Calculated properties

r²SCAN predicts that a neutral Sn vacancy (site 1 of 4) in SnSi2 in P3m1 (periodic cell with 36 atoms) has an average outward movement of the atoms coordinating the defect site of -0.705 Å and a max. displacement of host atoms of 0.780 Å.
r²SCAN gives the (010) surface of MgHf2O5 in Cmcm (10.4 Å thick film) an ionization potential (IP) of 7.47 eV.
HSE06+D3(BJ) gives the (010) surface of In3PSb2 in Imm2 (13.4 Å thick film) a calculated band gap of 1.05 eV.
PET-OMat-S (machine-learned potential) gives Cr substituting for Sn in SnPtSe4 in P-3m1 (1 in 4) (remark: doubtful: it includes the strain energy of another functional's geometry) a substitution energy of -0.50 eV.
PET-OMAD-S (machine-learned potential) gives ordered Hf0.5Zr0.5N in C2/m (remark: without LO-TO splitting) a maximum zone-center phonon frequency (no LO-TO splitting) of 549 cm^-1.
mBJ gives a Sb-on-Se substitution (site 1 of 2) in ordered CdS0.6Se0.4 in R3m (12.5% Sb doping) (remark: doubtful: the moment doesn't fit the electron count, so bands are partly filled on this k-mesh) a calculated largest spacing between adjacent energy levels near the Fermi level of 0.940 eV and a calculated energy separation between the highest filled and lowest empty states of 0.000 eV.
PBE+D3 predicts that a sheet of BiSbSeTe2 in R3m (2 layers) (remark: doubtful) has an electron affinity of 3.57 eV.
mBJ gives ordered Na1.5Li0.5O in Pn-3m (remark: doubtful) a reciprocal of the direction-averaged inverse hole effective mass of 3.247 mₑ.
PBEsol predicts that YLu3O6 in R3 has an average volume per atom of 14.4 A^3/atom.
PBE gives a slab cut parallel to the (101) plane of NiFe (roughly 10 Å in thickness, a {111} face of the cubic parent, outermost iron substituted with ruthenium) a net magnetization of 1.19 μB per atom.
r²SCAN gives the (100) surface of InGa2Sb3 in I-4m2 (4.4 Å thick film) a mean nearest-neighbour distance of 2.648 Å, a geometric slab thickness excluding atomic radii of 3.624 Å and a minimum interatomic distance of 2.608 Å.
LDA gives a two-dimensional (2D) nanosheet of 1T-PtSe2 in P-3m1 (3 layers thick) (remark: doubtful: it includes the strain energy of another functional's geometry) an energy of cleavage of 0.46 J m-2.
r²SCAN predicts that a Zn-on-In substitution in Ir3In in Pm-3m (1 of 8 replaced) has a N(E) within ~0.4 eV of EF of 0.933 states/eV per atom.
r²SCAN predicts that the (11-20) surface of CuZnS2 in P3m1 (5.6 Å thick film) has a N(E) within ~0.2 eV of EF of 0.468 states/eV per atom.
PBE gives the (001) surface of GeSiO4 in P21/c (7.1 Å film) an electron affinity of 4.18 eV.
MACE-MPA-0 (machine-learned potential) gives a neutral O interstitial in A7 Sb (relative to the pure elements, supercell of 32 atoms) (remark: doubtful: it relaxed to a cell whose proportions differ from the given one's by over 8%) an energy of formation of -0.96 eV.
PBE gives a slab cut parallel to the (010) plane of CoCuSi2 (~12 Å thick, indexed on the ordered crystal's axes, outermost Cu replaced by Pd) an electron work function of 4.24 eV.
PBEsol predicts that cubic TiC has a N(E) within ~0.2 eV of EF of 0.150 states/eV per atom and a mean Fermi speed of 5.630 10⁵ m/s.
revPBE gives B2 RuAl in Pm-3m a calculated band gap of 0.00 eV. As measured, RuAl (Pm-3m) has a band gap of 0 eV (metallic, no gap).
PBEsol gives a Li-on-Zn substitution in kesterite-type Cu2ZnSnS4 (1 of 4 replaced) an a of 5.360 Å, a c-axis length of 10.82 Å, an average bond length at the dopant site (4 nearest neighbors) of 2.359 Å and a relative variation of the volume per atom of -0.063 %.
HSE06@PBE gives HPbOBr in Pnma a calculated largest spacing between adjacent energy levels near the Fermi level of 4.027 eV and a calculated energy separation between the highest filled and lowest empty states of 4.027 eV.
HSE06 predicts that a (001) film of GeO2 (about 9 Å thick) has a calculated Eg^dir of 3.567 eV.
r²SCAN predicts that the (110) surface of Ba2S3 in I41md (4.2 Å thick film) has an electron affinity of 2.15 eV.
PBE predicts that the (010) surface of VPtNi in Imm2 (7.3 Å thick film) has a mean nearest-neighbour distance of 2.506 Å, a geometric slab thickness excluding atomic radii of 5.518 Å and a minimum interatomic distance of 2.477 Å.